Benchmark for CaNiVO(PO4)2 (Pnma)

### Volume
| source | value | notes |
|---|---|---|
| r2SCAN+U | 11.85 Å³/atom | calculated |
| expt. | 11.89 Å³/atom | diffraction |